[DFT-LDA] δ-TiH2 (space group Fm-3m), (111) surface plane, 15.3 Å thick (remark: doubtful: it includes the strain energy of another functional's geometry): surface energy = 1.85 J/m²
[r²SCAN+D3(BJ)-ATM] AlGa3As2P2 (space group Cm), (010) surface plane, 5.9 Å thick: calculated band gap = 0.62 eV
[hybrid DFT (HSE06)] AlIn2PAs2 (space group Cm): calculated widest gap near the Fermi level = 1.230 eV, calculated gap between filled and empty levels = 1.230 eV
[DFT-LDA] Li3Cl2I (space group I4/mmm): volume = 19.2 Å³ per atom
[DFT (PBEsol)] Sr2HfGeO6 (space group Fm-3m) (remark: doubtful): hole mass (harmonic mean over directions) = 1.126 m_e
[MACE-MPA-0 (machine-learned potential)] GeBiSbTe4 (space group R3m), neutral Te on the Sb site (TeSb), 28-atom host supercell, chemical potentials taken from the elemental phases (remark: doubtful: it includes the strain energy of another functional's geometry): formation energy = 0.75 eV
[hybrid DFT (HSE06)] rock salt PbSe, (001) surface plane, 9.2 Å thick: calculated band gap = 1.19 eV; vs lab value: bulk PbSe (cubic, Fm-3m): band gap 0.27 eV (300 K)
[DFT (PBEsol)] HgCdTe2 (space group R3m), Li dopant on a Hg site (LiHg), substituted fraction x = 1/7 (remark: doubtful: it includes the strain energy of another functional's geometry): substitution energy = -0.74 eV
[DFT (PBEsol)] NiCoWMn (space group Fmmm) (remark: doubtful: it includes the strain energy of another functional's geometry): energy of mixing from Mn2CoNi and W2CoNi in the Pmmm structure = -37.72 meV/atom
[rVV10] WMoTe4 (space group Cm), sheet, 3 layers (remark: doubtful): electron affinity = 3.93 eV
[MACE-MPA-0 (machine-learned potential)] In4CdZnO8 (space group F-43m): formation energy = -1.63 eV per atom
[DFT (PBE)] GeSi2N4 (space group Pm) (remark: doubtful): formation energy = -0.73 eV per atom
[MACE-MPA-0+D3(BJ) (machine-learned potential)] CdMgF4 (space group P4/mmm), neutral Cd on the Mg site (CdMg), 24-atom host supercell, chemical potentials taken from the elemental phases: formation energy = 3.73 eV
[DFT (PBE)] NbTaLu2O8 (space group P2), neutral Lu monovacancy (VLu) (site 1 of 2), 24 atoms per supercell: net spin moment of the cell = 3 μB, largest spin moment on one atom = 0.445 μB
[LAK] Te3Se (space group Im-3m) (remark: doubtful): energy of mixing from Te and Se in the Pm-3m structure = -17.74 meV/atom
[EAM (force field)] Mo5W (space group P2/m): volume = 15.7 Å³ per atom
[PBE+D3(BJ)] BiSbS2I2 (space group Pmn21), sheet, 2 layers: electron affinity = 4.01 eV
[DFT (r2SCAN)] Zn4SeS3 (space group P-43m), Ga substituting for Zn, 1 in 16: lattice constant a = 5.481 Å, mean distance from the doped site to its 4 nearest neighbours = 2.486 Å, change in volume per atom = 1.280 %
[DFT (PBE)] ZrHfSe2Te2 (space group P2/m), atomically thin sheet, 4 ML: work function = 4.93 eV
[DFT (PBE)] C49 TiSi2 (space group Cmcm), (001) surface plane, 5.4 Å thick: work function = 4.46 eV; vs lab value: TiSi2 (Fddd): work function 3.95 eV
[DFT (PBE)] InAl (space group R-3m), Ga dopant on an In site (GaIn), substituted fraction x = 1/16: substitution energy = -0.22 eV
[DFT (r2SCAN)] NbTaO5 (space group Pm), neutral Nb on the Ta site (NbTa), 28-atom host supercell, chemical potentials taken from the elemental phases: formation energy = 0.75 eV
[DFT (PBE)] β-Y2Si2O7 (space group C2/m): formation energy = -3.23 eV per atom
[DFT (r2SCAN)] MoWS4 (space group C2/m), sheet, 2 layers: calculated smallest direct gap = 1.794 eV; vs lab value: bulk MoWS4 (alloy, P63/mmc): smallest direct gap 1.85 eV (photoluminescence)
[DFT (r2SCAN)] Ta (space group Im-3m): density of states within about 0.4 eV of the Fermi level = 1.246 states/eV per atom, shear modulus (Hill average) = 66.54 GPa, Young's modulus (Hill average) = 179.9 GPa, elastic constant C11 = 275.0 GPa, elastic constant C12 = 166.0 GPa, elastic constant C44 = 76.06 GPa; vs lab value: shear modulus 69.2 GPa (bcc), Young's modulus 185.7 GPa (bcc, polycrystal, 298 K), C11 267 GPa (single crystal, 300 K), C12 154.5 GPa (bcc, 298 K), C44 82.5 GPa (single crystal)
[PBE+D3(BJ)] MoTiS4 (space group P-6m2), In dopant on a Ti site (InTi), substituted fraction x = 1/4: density of states within about 0.4 eV of the Fermi level = 0.260 states/eV per atom
[DFT (PBEsol)] HgCdSe2 (space group P3m1), (11-20) surface plane, 4.3 Å thick: ionization energy = 5.64 eV
[HSE06@PBE] InAlPAs (space group R3m): calculated smallest direct gap = 1.524 eV
[DFT (r2SCAN)] perovskite ZnKF3 (space group Pm-3m), Ga dopant on a Zn site (GaZn), 25% Ga-doped: lattice constant a = 4.093 Å, mean distance from the doped site to its 6 nearest neighbours = 2.059 Å, change in volume per atom = 3.229 %
[DFT (PBEsol)] Mg3Cd (space group P63/mmc), (0001) surface, 5.1 Å film (remark: doubtful: it includes the strain energy of another functional's geometry): surface energy = 0.67 J/m²
[r²SCAN+D3(BJ)-ATM] InScN2 (space group P4/mmm), (110) surface plane, 9.2 Å thick: electron affinity = 3.46 eV
[PBE+D3(BJ)] SnNbSeS3 (space group Pm): mean spacing of the layers = 5.681 Å